KTlS (space group P3m1) by DFT-r2SCAN → average volume per atom 32 Å³ per atom
ordered Ta$_{0.75}$Nb$_{0.25}$Rh (space group I4/mmm, No. 139) by DFT (LDA) (remark: without LO-TO splitting) → highest optical phonon frequency at Γ 245 cm⁻¹
Pb2SbI (space group R-3m) by DFT-PBEsol → E$_{form}$ -0.3 eV/atom
Ba$_2$Zn$_3$ (space group R$\bar{3}$m, No. 166), in the Ba$_2$Au$_3$ lattice by DFT-r2SCAN → ρλ figure of merit for c-axis transport 34.47 10⁻¹⁶ Ω m²
MgCd3 (space group I4/mmm) by DFT-HSE06 → N(E) within ~0.2 eV of E$_F$ 0.303 states/eV per atom
Al$_6$P$_2$AsSb$_3$ (space group P3m1, No. 156), (11$\bar{2}$0) in-plane biaxial strain of -1.5% by r²SCAN+D3(BJ) → average volume per atom 24 Å³ per atom
otavite (CdCO$_3$) (space group R$\bar{3}$c, No. 167), at 3 GPa by DFT-r2SCAN → average volume per atom 11 Å³ per atom; vs lab value: CdCO3 (R-3c) at ambient pressure: volume = 11.39 Å³/atom (diffraction)
ordered In$_{0.5}$Ga$_{0.5}$S$_{0.75}$Te$_{0.25}$ (space group P3m1, No. 156) by r²SCAN+D3(BJ) → unit cell dimension a 3.854 Å, lattice constant c 16.30 Å, crystal density 4.696 g cm⁻³, average distance from each atom to its closest neighbor 2.513 Å